Task: estimate the GGA-PBEsol result for Zn3SSe2 [#156] (+1% uniaxial deformation along [1-100]) (remark: doubtful).
Answer: static k value 10.0

Q: What does GGA-PBE give for Mg3Sb2 [#224]?
A: The formation enthalpy is -0.26 eV atom⁻¹.
Experimentally, Mg3Sb2 (P-3m1) has a formation enthalpy of -68 kcal/mol.

Q: What does PET-OMAD-S (machine-learned potential) give for Ag3Cu3Sn2 [#6] (remark: without LO-TO splitting)?
A: The highest phonon wavenumber at q = 0 (without LO–TO splitting) is 190 1/cm.

Task: estimate the GGA-PBE result for Na3ClI2 [P-3m1].
Answer: mean atomic volume 30.5 Å3/atom

Q: What does PET-OMat-S (machine-learned potential) give for TaIr2Ag [Fm-3m]?
A: The mean atomic volume is 16.0 Å3/atom.

Q: What does PET-OMAD-S+D3(BJ) (machine-learned potential) give for B1 KF?
A: The mean atomic volume is 17.9 Å3/atom.
Experiment gives it a volume of 19.11 Å³/atom (diffraction).

Task: estimate the GGA-PBE result for Cr6Ir7In8Al8 [Fmm2].
Answer: maximum spin magnetic moment on a single atom 2.920 μB

Task: estimate the PET-OMat-S (machine-learned potential) result for Ge5Si7 [#156] (biaxially strained by -1% in the (10-10) plane).
Answer: strain-induced change in total energy 2.386 meV atom⁻¹ and average in-plane stress (σxx + σyy)/2 (tensile > 0) -1.758 GPa

Q: What does PET-OMAD-S (machine-learned potential) give for Ga2NP [#156] (biaxially strained by -2.4% in the (0001) plane)?
A: The mean atomic volume is 15.0 Å3/atom.

Q: What does SevenNet-l3i5 (machine-learned potential) give for Sc6GaN7 [#71] (biaxially strained by +1% in the (001) plane)?
A: The mean atomic volume is 11.5 Å3/atom.

Q: What does MACE-MPA-0 (machine-learned potential) give for cubic SrSnO3 [Pm-3m] (at 7.5 GPa)?
A: The mean atomic volume is 13.2 Å3/atom.
When SrSnO3 (Pnma) at ambient pressure is measured, the volume is 13.13 Å³/atom (diffraction).

Task: estimate the DFT-LDA result for InTe [#12] (remark: without LO-TO splitting).
Answer: highest phonon wavenumber at q = 0 (without LO–TO splitting) 187 1/cm

Task: estimate the r2SCAN meta-GGA result for Pb3SnZr2O9 [#65] (remark: doubtful).
Answer: electron effective mass 0.33 m₀

Task: estimate the GGA-PBEsol result for cristobalite-type BPO4 (biaxially strained by +1.6% in the (001) plane).
Answer: mean atomic volume 10.9 Å3/atom
As measured, unstrained BPO4 (I-4) has a volume of 10.38 Å³/atom (diffraction).

Q: What does r2SCAN meta-GGA give for a sheet of PtTaVS6 (remark: doubtful: it includes the strain energy of another functional's geometry)?
A: The formation enthalpy is -0.81 eV atom⁻¹.

Task: estimate the LDA (VWN) result for 1T-TiSe2 [#164].
Answer: average DOS within approximately ±0.2 eV of the Fermi level 0.330 states/eV per atom and Fermi velocity averaged over the Fermi surface 4.248 10⁵ m/s

Task: estimate the GGA-PBEsol result for RbLi2Sb [#225].
Answer: lowest zone-centre optic mode frequency (negative when imaginary) 91.80 1/cm

Q: What does GGA-PBEsol give for KLaNbRuO6 [#216] (uniaxial strain ∥ [111]: +3%, transverse dimensions constant)?
A: The calculated electronic band gap is 0.00 eV.

Q: What does RPBE+U give for SrCu2B2O6 [#140] (remark: not the ground state; doubtful)?
A: The maximum spin magnetic moment on a single atom is 0.720 μB.

Task: estimate the PET-MAD-S 1.6 (machine-learned potential) result for Lu6ZnGeC2 [#123].
Answer: formation enthalpy -0.60 eV atom⁻¹

Task: estimate the GGA-PBEsol result for TiTaNbN3 [#25] (-1% uniaxial deformation along [001]).
Answer: average DOS within approximately ±0.4 eV of the Fermi level 0.431 states/eV per atom, strain-induced change in total energy 1.622 meV atom⁻¹ and uniaxial stress σ (positive in tension) -4.718 GPa

Task: estimate the GGA-PBE result for Lu4AlNbO10 [#9] (biaxially strained by +1.5% in the (001) plane).
Answer: electron effective mass 0.66 m₀

Task: estimate the revPBE result for Cu3AsSe3S [R3m].
Answer: calculated electronic band gap 0.00 eV

Task: estimate the PET-OMat-S (machine-learned potential) result for ordered MnS0.5Se0.5 [#156] (remark: not the ground state; without LO-TO splitting).
Answer: highest phonon wavenumber at q = 0 (without LO–TO splitting) 267 1/cm